Calculations on Y₃Sb₂Se [P3̄m1, no. 164] with SCAN yield a volume of 27.7 Å³/atom.
Calculations on Ag5In [R32] with r2SCAN+SOC yield a volume of 17.9 Å³/atom.
Calculations on Ti₂MoC₂Si [P3m1, no. 156] with DFT-HSE06 yield a volume of 11.7 Å³/atom.
Calculations on CsNa2Au3Bi2 [R-3m] with DFT-PBEsol yield a volume of 28.5 Å³/atom.
With rev-vdW-DF2, we obtain for SnSTe [P63mc] a volume of 27.5 Å³/atom.
Calculations on InAl2B2As5 [Imm2] with DFT-PBEsol yield a volume of 19.5 Å³/atom.
Calculations on CaCu2Zn2B [P4/mmm] with vdW-DF-cx yield a volume of 14.8 Å³/atom.
Calculations on ScI₃ (scandium iodide) [R3̄, no. 148] (+1.5% biaxial strain parallel to (0001)) with HSE06+D3 yield a volume of 41.2 Å³/atom.
With r2SCAN+D3(BJ), we obtain for Ca₂GeI₆ [R3̄m, no. 166] a volume of 38.9 Å³/atom.
Measurements on unstrained Ag2ZnSiO4 (Pc) find a volume of 12.98 Å³/atom (diffraction). With PET-MAD-S 1.6 (machine-learned potential), we obtain for Ag2ZnSiO4 [Pc] (+1.5% biaxial strain in the (001) plane) a volume of 13.1 Å³/atom.
Calculations on Si₂CGe [Pmn2₁, no. 31] (-1.2% strain applied along the [010] axis) with GFN1-xTB (tight binding) yield a volume of 16.2 Å³/atom.
Measurements on Ni3Sn4 (C2/m) find a volume of 17.86 Å³/atom (diffraction). With DFT-PBEsol, we obtain for Ni₃Sn₄ [C2/m, no. 12] a volume of 17.5 Å³/atom.